First-principles data

formula & space group & case & measured & method & remark & result \\
\hline
tetragonal Cd$_{5}$OTe$_{4}$ & No. 119 & - & - & MACE-MPA-0 (machine-learned potential) & without LO-TO splitting & ω$_{max}$(Γ) 271 cm-1 \\
TaNbCr2Co2 & Imm2 & - & - & PET-OMat-S (machine-learned potential) & - & atomic volume 13 Å³ per atom \\
trigonal Sn$_{2}$TaZr$_{3}$ & No. 164 & - & - & PBEsol+SOC & - & near-Fermi-level density of states (DOS, window half-width ≈ 0.2 eV) 0.656 states/eV per atom \\
orthorhombic CuSrSe$_{2}$ & No. 63 & (001) in-plane biaxial strain of -2.4% & - & GGA-PBEsol & - & atomic volume 24 Å³ per atom \\
AlB2-type TaB2 & P6/mmm & on the lattice of MoB2 & - & LDA & - & near-Fermi-level density of states (DOS, window half-width ≈ 0.2 eV) 0.299 states/eV per atom; average Fermi velocity 9.641 10⁵ m/s \\
orthorhombic K$_{4}$F$_{3}$Br & No. 47 & - & - & GGA-PBEsol & - & atomic volume 23 Å³ per atom \\
HfZrSnTe6 & P3m1 & +1.6% biaxial strain in the (11-20) plane & - & rev-vdW-DF2 & - & atomic volume 32 Å³ per atom \\
rhombohedral AlNiSc$_{2}$O$_{6}$ & No. 146 & - & - & HSE12s & - & computed VBM–CBM gap 0.0 eV \\
CdGa4Bi4Se & R3m & at 4 GPa & - & GGA-PBEsol & - & atomic volume 29 Å³ per atom \\
tetragonal MoLi$_{2}$NaO$_{4}$ & No. 121 & - & - & r²SCAN & - & ΔE$_{f}$ -2.2 eV atom⁻¹ \\
orthorhombic SnS (tin monosulfide) & No. 31 & - & SnS (Pnma): volume 24.19 Å³/atom (diffraction) & LDA & - & atomic volume 23 Å³ per atom \\
orthorhombic H$_{4}$NiO$_{2}$I$_{2}$ & No. 53 & P = 2.5 GPa & - & r2SCAN+rVV10 & - & atomic volume 14 Å³ per atom \\
tetragonal Pt$_{5}$Y$_{2}$Si$_{2}$ & No. 123 & - & - & HSEsol & doubtful & near-Fermi-level density of states (DOS, window half-width ≈ 0.2 eV) 0.280 states/eV per atom \\
trigonal SnHf$_{2}$S$_{2}$Se$_{4}$ & No. 156 & P = 1 GPa & - & HSE06+D3 & - & computed VBM–CBM gap 1.0 eV \\
trigonal PbInLuCl$_{6}$ & No. 149 & - & - & SevenNet-0 (machine-learned potential) & - & softest optical mode frequency at q = 0 (negative if unstable) 16.44 cm-1 \\
tetragonal Al$_{3}$Rh$_{3}$Co$_{2}$ & No. 123 & - & - & r²SCAN & - & ΔE$_{f}$ -0.7 eV atom⁻¹ \\